Calculated properties

With GGA-PBEsol, we obtain for Na3AuO (space group Pm-3m) a calculated energy gap of 1.00 eV.
With PBE+D3(BJ), we obtain for NbMo3S8 (space group Imm2) (+2.4% biaxial strain in the (010) plane) an average volume per atom of 18.3 Å³/atom.
Calculations on Ti2Ta3Nb3C4 (space group P3m1) (-1.5% uniaxial strain along [0001]) with DFT-LDA yield a calculated energy gap of 0.00 eV.
With GFN1-xTB (tight binding), we obtain for SnSi4C5 (space group R3m) (+1% biaxial strain in the (0001) plane, other dimensions held) a conduction-band effective mass of 0.66 m₀.
With GGA-PBE, we obtain for a sheet of As2Se3 a VBM depth below vacuum of 4.96 eV.
Calculations on La2SO6 (space group C2/c) (+0.8% biaxial strain in the (010) plane) with GGA-PBE yield a lattice constant a of 14.59 angstrom, a unit cell dimension b of 4.282 angstrom, a c-axis length of 8.515 angstrom, a ρ_calc of 5.306 g/cm3, a nearest-neighbor distance averaged over all atoms of 1.888 angstrom and a distance from oxygen to the closest atom in its first coordination shell of 1.486 angstrom. Experimentally, La2SO6 (C2/c) has a = 14.349, b = 4.285, c = 8.386 Å (powder, neutron and X-ray diffraction, on the paper's own axes). Experimentally, unstrained La2SO6 (C2/c) has a density of 5.56 g/cm³ (directly measured density, not X-ray).
With PW91, we obtain for LaPt2Si (space group R-3m) (on the lattice of LaNi2Si) an electronic density of states near the Fermi level (within about 0.2 eV) of 0.471 states/eV per atom and a mean carrier speed at the Fermi energy of 6.339 10⁵ m/s.
With GGA-PBEsol, we obtain for Sn8Ge7C (space group F-43m) an E_form of 0.20 eV atom⁻¹.